First-principles data

* Ba3ZnO in Pm-3m: DFT-HSE06 (remark: without LO-TO splitting) ω<sub>max</sub>(Γ) 147 cm-1
* AgSn<sub>2</sub> in Fm-3m, #225, -0.8% isotropic strain within the (111) plane: WC (remark: doubtful) density of states within about 0.2 eV of the Fermi energy 0.525 states/eV per atom, average Fermi velocity 10.19 10⁵ m/s
* Ca2La2Ag2SeS5 in Cm: SevenNet-0 (machine-learned potential) bulk modulus 47 GPa
* BaPdO3 in Pm-3m: DFT (LDA) computed energy band gap 0.00 eV
* NiAs-type barium oxide in P6<sub>3</sub>/mmc, #194: DFT-r2SCAN lowest ω<sub>opt</sub>(Γ) (< 0 if imaginary) 79.42 cm-1, mean κ<sub>lat</sub> (T = 300 K) 4.721 W m-1 K-1, κ<sub>L</sub> perpendicular to c at 300 K 4.441 W m-1 K-1, c-axis component of the lattice thermal conductivity tensor at 300 K 5.279 W m-1 K-1, directionally averaged lattice thermal conductivity at 300 K without isotope scattering 4.733 W m-1 K-1; vs experiment: BaO (Fm-3m): thermal conductivity 3 W/(m K) (ceramic, 298 K), thermal conductivity 3 W/(m K) (300 K, experimental value quoted from Landolt-Börnstein)
* ordered InP<sub>0.6</sub>As<sub>0.4</sub> in I-4m2, #119: SOGGA atomic volume 26.2 Å³ per atom
* Cs3Au3P2 in R-3m, +0.75% uniaxial strain along [11-20]: DD-PBE0 computed minimum direct energy gap 2.056 eV
* Sr2Au in Pnnm, +2.4% biaxial strain in the (010) plane, other dimensions held: DFT-r2SCAN density of states within about 0.2 eV of the Fermi energy 0.595 states/eV per atom, total energy per atom referenced to zero strain 6.693 meV per atom, half-trace of the in-plane stress tensor (compression negative) 0.993 GPa
* ZrSn<sub>2</sub>S<sub>4</sub>Se<sub>2</sub> in Cm, #8, +0.75% isotropic strain within the (010) plane: rVV10 (remark: without LO-TO splitting) ω<sub>max</sub>(Γ) 307 cm-1
* AlNbO4 in I-4m2, started as I-4m2: DFT-PBEsol Θ<sub>D</sub> (elastic) 572.6 K
* PtGaSi in F-43m, #216: SG4 second-order elastic constant C<sub>44</sub> 28.34 GPa, Poisson's ratio ν<sub>H</sub> in the Hill approximation 0.428, longitudinal sound velocity v<sub>l</sub> (polycrystalline) 4.307 km/s, transverse sound velocity v<sub>t</sub> of the polycrystalline aggregate 1.526 km/s, Θ<sub>D</sub> (elastic) 202.9 K
* GaVO4 in P2/c, on the lattice of GaTaO4: DD-r2SCANH+SOC computed minimum direct energy gap 3.095 eV
* HfZrO in P3m1, #156: DFT-PBEsol atomic volume 15.4 Å³ per atom
* TaPt<sub>2</sub> in Cmcm, #63: DFT-PBEsol (remark: without LO-TO splitting) ω<sub>max</sub>(Γ) 180 cm-1
* HfAu<sub>4</sub> in I4/m, #87: DFT (LDA) density of states within about 0.2 eV of the Fermi energy 0.266 states/eV per atom
* Zr<sub>2</sub>Co<sub>3</sub>Al in R-3m, #166: DFT-r2SCAN enthalpy of formation -0.32 eV atom⁻¹
* ordered In<sub>0.75</sub>Al<sub>0.25</sub>As<sub>0.25</sub>Sb<sub>0.75</sub> in Amm2, #38: DFT-PBEsol Θ<sub>D</sub> (elastic) 220.3 K
* CaTe (calcium telluride) in P6<sub>3</sub>/mmc, #194, under 1.5 GPa pressure, NiAs-type starting geometry: DFT-r2SCAN unit-cell edge length a 4.399 angstrom, lattice parameter c 7.561 angstrom, crystal density 4.395 g/cm3, average nearest-neighbor distance 3.166 angstrom, min. NN distance for Ca 3.166 angstrom; vs experiment: CaTe (B1, Fm-3m) at ambient pressure: density 4.33 g/cm³
* Co<sub>2</sub>SbAsS<sub>2</sub> in P2<sub>1</sub>, #4: DFT-PBEsol electron effective mass 1.89 m_e
* NbWTiO<sub>9</sub> in P3m1, #156, fixed NbWIrO<sub>9</sub> cell: DFT-PBEsol total magnetic moment per atom 0.04 μ_B/atom
* Mg<sub>2</sub>Hf<sub>3</sub>Cu in P4/mmm, #123: DFT-PBEsol direction-averaged Drude plasma frequency 4.516 eV, intraband plasma energy for polarisation parallel to the basal plane 5.317 eV, ω<sub>p</sub> ∥ c 2.155 eV, ⟨ρλ⟩ (orientational average) 10.12 10⁻¹⁶ Ω m², basal-plane ρλ 7.304 10⁻¹⁶ Ω m², ρ<sub>0λ</sub> along c 44.40 10⁻¹⁶ Ω m²
* Ca<sub>2</sub>MgNSb in P4/mmm, #123: DFT-r2SCAN unit-cell edge length a 4.912 angstrom, lattice parameter c 4.303 angstrom, crystal density 3.842 g/cm3, average nearest-neighbor distance 2.496 angstrom
* AgAlSeTe in I2<sub>1</sub>2<sub>1</sub>2<sub>1</sub>, #24: DFT (LDA) (remark: doubtful: it includes the strain energy of another functional's geometry) enthalpy of formation -0.40 eV atom⁻¹
* Ga2Al3P4As in Imm2: r2SCAN+D4 enthalpy of formation -0.62 eV atom⁻¹